## K3NaCl8F4 (I4/mmm)
DFT-PBEsol results
volume: 23.0 Å³/atom

## TaZnAl2 (I4/mmm)
DFT-PBEsol results
volume: 15.5 Å³/atom

## ordered Sc₂In₀.₅Ga₀.₅N (P-6m2)
DFT (LDA) results
volume: 15.6 Å³/atom

## GaCuMg₆ (Amm2)
DFT-PBEsol results
volume: 19.4 Å³/atom

## TaTiMn4B2 (Amm2)
CHGNet 0.3.0 (machine-learned potential) results
remark: doubtful: it relaxed to a cell whose proportions differ from the given one's by over 8%
volume: 10.8 Å³/atom

## Ga₂NSb (P3m1), under 5 GPa
PET-OMat-S (machine-learned potential) results
volume: 17.8 Å³/atom

## ordered Ba₀.₅Ca₀.₅Mg₂As₂ (Cmmm)
BEEF-vdW results
volume: 25.2 Å³/atom

## GaNiW₆ (Pm-3)
SevenNet-0 (machine-learned potential) results
volume: 15.3 Å³/atom

## Sc2W2BC2 (P1)
DFT-PBEsol results
volume: 13.0 Å³/atom

## Pd₃PtMg₂ (Cmmm), +0.75% (001) biaxial strain
PET-OMat-S (machine-learned potential) results
volume: 15.9 Å³/atom

## MgAg₂GeS₂Se₂ (Fmm2)
DFT-PBEsol results
volume: 23.5 Å³/atom

## CuIrRuNb (Pmmm)
DFT-PBEsol results
volume: 13.9 Å³/atom

## C₁₈H₁₀Te₄ (P-1), under 1.5 GPa
vdW-DF3-opt2 results
volume: 11.6 Å³/atom

## rock-salt SnS (Fm-3m), at 4.5 GPa
DFT-PBEsol results
volume: 22.2 Å³/atom
experimental value: SnS (Fm-3m) at ambient pressure: volume 24.39 Å³/atom (diffraction)

## CGeSi3 (C2/m), at 4 GPa
GFN1-xTB (tight binding) results
volume: 17.1 Å³/atom

## Ga₂Ni₃IrCo₂ (P-4m2), +0.75% (001) biaxial strain
DFT-r2SCAN results
volume: 11.9 Å³/atom

## Mo₂TaB₂ (P4/mbm)
DFT-HSE06 results
volume: 11.6 Å³/atom

## Mg₄RbSb₃ (P4/mmm), -1% axial strain in the [001] direction
SevenNet-0 (machine-learned potential) results
volume: 31.9 Å³/atom

## ordered Hf₀.₆₂₅Zr₀.₃₇₅N (P2/m), -0.75% (001) biaxial strain
DFT-PBEsol results
volume: 11.4 Å³/atom

## CrNb₇ (I4/mmm)
PET-OMat-S (machine-learned potential) results
volume: 17.5 Å³/atom

## Al₈Ge (I4/mmm)
r²SCAN+rVV10 results
volume: 16.1 Å³/atom

## Ga₃PtY₄ (Imm2)
DFT-r2SCAN results
volume: 23.4 Å³/atom

## In₂Pd₄Mg₃ (P-3m1)
MACE-MPA-0 (machine-learned potential) results
volume: 17.5 Å³/atom

## AlMnSi (P4/nmm)
PET-OMat-S (machine-learned potential) results
volume: 13.9 Å³/atom

## Sr₃As₂ (R-3c)
DFT-PBEsol results
volume: 36.2 Å³/atom

## AlBiCl₆ (R-3)
DFT (LDA) results
volume: 22.7 Å³/atom
experimental value: AlBiCl6 (P21/c): volume 29.79 Å³/atom (diffraction)

## In₄AgNi₇ (Imm2), under 5 GPa
DFT-r2SCAN results
volume: 13.9 Å³/atom

## Cu₂O (Imma), -0.5% (010) biaxial strain
DFT-r2SCAN results
volume: 12.9 Å³/atom
experimental value: unstrained Cu2O (Pn-3m): volume 12.96 Å³/atom (diffraction)

## Pd₃Mo (P6₃/mmc)
DFT-PBEsol results
volume: 14.6 Å³/atom

## ZnGeO₃ (Cmcm)
DFT-r2SCAN results
volume: 9.3 Å³/atom

## MnAgKCl₆ (P312)
MACE-MPA-0 (machine-learned potential) results
volume: 30.0 Å³/atom

## Cu₂Sc₃Mg (P4/mmm)
DFT-PBEsol results
volume: 18.7 Å³/atom